Calculations on C22H16N2 (No. 14) (at 2 gigapascals) with r²SCAN+D3(BJ) yield an atomic volume of 8.7 Å^3/atom. Experimentally, C22H16N2 (P21/c) at ambient pressure has a volume of 10.29 Å³/atom (120 K, diffraction).
Calculations on CrAl (No. 227) with r²SCAN+rVV10 yield an atomic volume of 13.7 Å^3/atom.
With PBEsol, we obtain for BaSrPdAg3Ga4 (I212121) (+1.5% uniaxial strain along [001]) an atomic volume of 21.5 Å^3/atom.
Calculations on TiSn2S3Se3 (R3) (-1% uniaxial strain along [11-20]) with PET-OMat-S+D3(BJ) (machine-learned potential) yield an atomic volume of 22.8 Å^3/atom.
With r²SCAN, we obtain for CaRhSe3 (No. 63) ((001) plane strained biaxially by +1%) an atomic volume of 21.2 Å^3/atom.
With HSE06, we obtain for WTaCo3Ir (No. 160) an atomic volume of 13.0 Å^3/atom.
Calculations on BaCu4Sb2 (R-3m) with PET-MAD-S 1.6 (machine-learned potential) yield an atomic volume of 20.4 Å^3/atom.
With PBEsol, we obtain for HgMn6Te7 (No. 119) an atomic volume of 30.8 Å^3/atom.
Calculations on PtCu5 (No. 65) (at 5 gigapascals) with SevenNet-l3i5 (machine-learned potential) yield an atomic volume of 12.1 Å^3/atom.
Calculations on Y2PdZnO6 (No. 148) with SCAN+rVV10 yield an atomic volume of 11.5 Å^3/atom.
Calculations on C7H5Cl2NO2 (No. 2) with HSE06+D3(BJ) yield an atomic volume of 11.6 Å^3/atom.
Calculations on K2CaTiSe4 (No. 10) with PET-MAD-S 1.6 (machine-learned potential) yield an atomic volume of 26.8 Å^3/atom.
With SevenNet-0+D3(BJ) (machine-learned potential), we obtain for Rb2ReF6 (No. 164) an atomic volume of 16.9 Å^3/atom.
Calculations on CaGa2Sb (No. 123) with PBEsol yield an atomic volume of 22.2 Å^3/atom.
Calculations on Y2AuPd3 (No. 99) with SevenNet-0 (machine-learned potential) yield an atomic volume of 20.0 Å^3/atom.
With SevenNet-0 (machine-learned potential), we obtain for Rb2NaCoH6 (No. 164) an atomic volume of 16.2 Å^3/atom.